Calculated properties

D022 VPt3 (space group I4/mmm, No. 139) | LDA | net spin moment: 0.00 μB per atom [measured: saturation moment per atom = 0.025 μB (4.2 K, high-field magnetization to 150 kOe)]
HfSSe (space group P3m1, No. 156) | rVV10 | lowest optical phonon frequency at Γ (imaginary shown as negative): 97.53 cm-1
Al2B2N3P (space group P-6m2, No. 187) | PBE (remark: doubtful: it includes the strain energy of another functional's geometry) | formation energy per atom: 1.05 eV per atom
LaFeSi (space group P4/nmm, No. 129), +0.5% uniaxial strain along [110] | MACE-MPA-0 (machine-learned potential) (remark: without LO-TO splitting) | top zone-centre optical mode: 339 cm-1
NaGaSe2 (space group I4/mcm, No. 140) | PBEsol | calculated density: 4.629 g cm⁻³ | mean nearest-neighbour distance: 2.628 Å | lattice constant a: 7.525 Å | unit-cell parameter c: 6.352 Å | mean distance between the Na site and its first-shell neighbors: 3.193 Å
L12 PtAu3, +1% uniaxial strain along [111] | RPBE (remark: doubtful: the k-mesh, or the interpolation on it, may be too coarse) | density of states N(E) averaged over approximately EF ± 0.2 eV: 0.460 states/eV per atom | average Fermi velocity: 6.792 10⁵ m/s
GaNbO4 (space group P-4m2, No. 115) | MACE-MPA-0+D3(BJ) (machine-learned potential) (remark: without LO-TO splitting) | top zone-centre optical mode: 673 cm-1
ordered Hg0.2Zn0.8S0.6Se0.4 (space group R3m, No. 160) | PBE | lowest optical phonon frequency at Γ (imaginary shown as negative): 19.90 cm-1
ordered Al0.25In0.5Ga0.25As (space group P-42m, No. 111), -0.8% uniaxial strain along [001] | r2SCAN | mean lateral strain ε_lat: 0.273 %
TiCrC2 (space group P4/mmm, No. 123) | PBE (remark: doubtful) | energy per atom referenced to the R-3m atomic arrangement: 64.14 meV/atom
LaGdO2S (space group P3m1, No. 156), +1.5% uniaxial strain along [11-20] | PBE | calculated bandgap: 2.39 eV
B4PAsSb2 (space group Pm, No. 6) | PBEsol+D3(BJ) (remark: doubtful: it includes the strain energy of another functional's geometry) | formation energy per atom: 0.13 eV per atom
ordered Mg0.2Zn0.8S (space group I-4m2, No. 119) | PBEsol (remark: doubtful: it includes the strain energy of another functional's geometry) | formation energy per atom: -0.93 eV per atom
SbBa3 (space group Fm-3m, No. 225) | BLYP | lowest optical phonon frequency at Γ (imaginary shown as negative): 44.47 cm-1
SrRuO3 (space group I4/mcm, No. 140), +3% uniaxial strain along [110] | PET-OMat-S (machine-learned potential) | strain energy per atom: 6.584 meV/atom | axial stress under uniaxial loading (tensile positive): 5.330 GPa
Cs4BiTaF12 (space group P-3m1) | PBE | formation energy per atom: -2.97 eV per atom